Simulation summary

Within DFT-PBEsol, half-Heusler TaFeSb [F-43m] (remark: without LO-TO splitting) is found to have an ω_max(Γ) of 278 cm⁻¹.
PbSnF2Br2 [P4mm] was studied in PET-MAD-S 1.6 (machine-learned potential) (remark: without LO-TO splitting), where its ω_max(Γ) equals 267 cm⁻¹.
Within PET-OMat-S (machine-learned potential), zinc-blende GaAs (under biaxial strain of -2.4% in the (001) plane) (remark: without LO-TO splitting) is found to have an ω_max(Γ) of 262 cm⁻¹. When unstrained GaAs (F-43m) is measured, the highest zone-centre phonon is 268.2 cm⁻¹ (far-infrared ellipsometry).
Within DFT-PBEsol, SnGeO4 [Cmmm] (remark: without LO-TO splitting) is found to have an ω_max(Γ) of 731 cm⁻¹.